First-principles data

Formula; Symmetry; Theory; Volume [Å3/atom]; measured
MgCdZn4O6; No. 8; GGA-PBE; 13.0; -
Sn3GeTe4; R3m; PET-OMAD-S (machine-learned potential); 30.1; -
Ga3NO3; No. 176; SevenNet-0 (machine-learned potential); 13.5; -
ordered SnS1.5Se0.5; No. 166; GGA-PBEsol; 24.0; -
ordered HfMo0.5W0.5O5; No. 8; r²SCAN; 13.5; -
LaZn2; No. 74; MACE-MPA-0 (machine-learned potential); 22.7; volume 23.00 Å³/atom (diffraction)
Ba3ZrTi2O9; No. 164; MACE-MPA-0+D3(BJ) (machine-learned potential); 13.6; -
PtNiGe2; Pmc21; GGA-PBEsol; 14.6; -